DFT results

formula; space group; system; measured; theory; remark; result
Co4MnSn2Ti; P4/nmm; -; -; DFT (PBEsol); -; "length of lattice vector a 4.217 Å; c-axis length 11.89 Å; theoretical density 9.043 g/cm³; mean nearest-neighbor separation 2.570 Å"
Cr5Ir; P4/mmm; -; -; MACE-MPA-0 (machine-learned potential); -; "shear modulus (VRH average) 103.6 GPa; aggregate Young's modulus Y (VRH) 265.5 GPa; elastic tensor component C11 351.7 GPa; elastic tensor component C12 88.37 GPa; elastic tensor component C13 163.5 GPa; elastic tensor component C33 282.6 GPa"
CoFeMn2O4; I-4; -; -; DFT (r2SCAN); not the ground state; magnetization M 2.1 μ_B/atom
Ge4HfMo2V3; Amm2; -; -; PET-OMat-S (machine-learned potential); -; mean atomic volume 15 A^3/atom
pyrochlore-type In2O7Si2; -; +5.4% shear deformation between [001] and [110]; -; DFT (PBEsol); -; "E(ε) − E(0) 7.319 meV per atom; shear stress 4.552 GPa"
S3Se5Sn3V; Pm; -; -; DFT (LDA); -; "D(E) averaged from about 0.4 eV below to about 0.4 eV above EF 0.388 states/eV per atom; spin polarisation near the Fermi level 16.68 %; largest atomic spin magnetic moment 0.338 Bohr magnetons"
scheelite GeO4Zr; -; +2.25% shear deformation between [100] and [001]; -; DFT (PBEsol); doubtful; electron effective mass 0.86 m_e
hexagonal NNi3; -; -; -; DFT (LDA); -; mean atomic volume 9 A^3/atom
PuAl3; Pm-3m; -; -; DFT (LDA); not the ground state; "elastic tensor component C12 51.49 GPa; elastic tensor component C44 74.76 GPa; largest atomic spin magnetic moment 4.677 Bohr magnetons; Poisson's ratio (Voigt–Reuss–Hill average) 0.200; longitudinal sound speed in the polycrystalline material 4.921 km s⁻¹; transverse sound velocity vt of the polycrystalline aggregate 3.013 km s⁻¹"
Co2RhAl; P4/mmm; -; -; DFT (PBEsol); -; mean atomic volume 12 A^3/atom
Bi2Cu4Ni5Sb; P3m1; in the unit cell of Ni5Cu4Sn2Sb; -; vdW-DF; -; D(E) averaged from about 0.4 eV below to about 0.4 eV above EF 0.508 states/eV per atom
ZnNi3; I4/mmm; -; -; PBEsol+SOC; -; magnetization M 0.2 μ_B/atom
LaTaN2O; Fmmm; -; -; DFT (r2SCAN); -; mean atomic volume 13 A^3/atom
ordered Mg0.5Cd0.5Ag; P4/mmm; -; Mg0.5Cd0.5Ag (Fm-3m): volume = 18.29 Å³/atom (diffraction); HISS; -; mean atomic volume 19 A^3/atom
O9Sr3Ta2Ti; P-3m1; -; -; rev-vdW-DF2; -; mean atomic volume 13 A^3/atom
Sc4TaP5; Immm; -; -; DFT (r2SCAN); -; formation enthalpy -1.5 eV atom⁻¹
RuI3; C2/m; -; -; optB86b-vdW; -; theoretical E_gap 0.0 eV
GaAlN2; Cm; +0.75% biaxial strain in the (100) plane; -; MACE-MPA-0 (machine-learned potential); -; mean atomic volume 11 A^3/atom
AgAuTi2; I4/mmm; -; -; DFT (PBEsol); -; mean atomic volume 16 A^3/atom
ordered SnS0.75Te0.25; Cmmm; -; -; PET-MAD-S 1.6 (machine-learned potential); -; "shear modulus (VRH average) 25.38 GPa; aggregate Young's modulus Y (VRH) 64.89 GPa; Poisson's ratio (Voigt–Reuss–Hill average) 0.279; longitudinal sound speed in the polycrystalline material 3.898 km s⁻¹; transverse sound velocity vt of the polycrystalline aggregate 2.160 km s⁻¹; θD from the mean sound velocity 239.8 K"
HfRuRhIn; F-43m; -; -; MACE-MPA-0 (machine-learned potential); -; mean atomic volume 17 A^3/atom
C4NbW2Zr; C2/m; -; -; MACE-MPA-0 (machine-learned potential); -; "shear modulus (VRH average) 142.5 GPa; aggregate Young's modulus Y (VRH) 365.2 GPa; Poisson's ratio (Voigt–Reuss–Hill average) 0.281; longitudinal sound speed in the polycrystalline material 6.527 km s⁻¹; transverse sound velocity vt of the polycrystalline aggregate 3.602 km s⁻¹; θD from the mean sound velocity 532.0 K"
HfCo6Ge6; P6/mmm; -; -; MS0; -; theoretical E_gap 0.0 eV
Ag3BiInNi; P3m1; -; -; DFT (PBEsol); -; theoretical E_gap 0.0 eV
Ag2Cd2LaP4Sc; P3m1; -; -; DFT (r2SCAN); -; electron effective mass 0.53 m_e
Hf2Si; I4/mcm; +3% uniaxial deformation along [100]; -; OFR2; -; mean atomic volume 18 A^3/atom
BiFPbSe2; P4/nmm; in the unit cell of BaBiSe2F; -; AM05; -; electron effective mass 0.18 m_e
ZnTe; P63/mmc; -; ZnTe (F-43m): volume = 28.08 Å³/atom (diffraction); DFT (PBEsol); -; mean atomic volume 28 A^3/atom
Ir3U; Pm-3m; -; volume = 16.45 Å³/atom (diffraction); rSCAN; -; mean atomic volume 16 A^3/atom
CsHgLiTe2; I-4m2; -; -; DFT (PBEsol); -; theoretical E_gap 0.8 eV
Pt3Si; C2/m; -2% biaxial strain in the (100) plane; -; r²SCAN+D3(BJ)-ATM; -; "D(E) averaged from about 0.2 eV below to about 0.2 eV above EF 0.211 states/eV per atom; E(ε) − E(0) 11.80 meV per atom; average in-plane normal stress (+ tensile, − compressive) -6.260 GPa"
gamma-GaSe; -; +2.4% axial strain along [1-100] at fixed cross-section; unstrained GaSe (R3m): band gap = 2.1 eV (Photoluminescence); DFT (LDA); -; theoretical E_gap 0.5 eV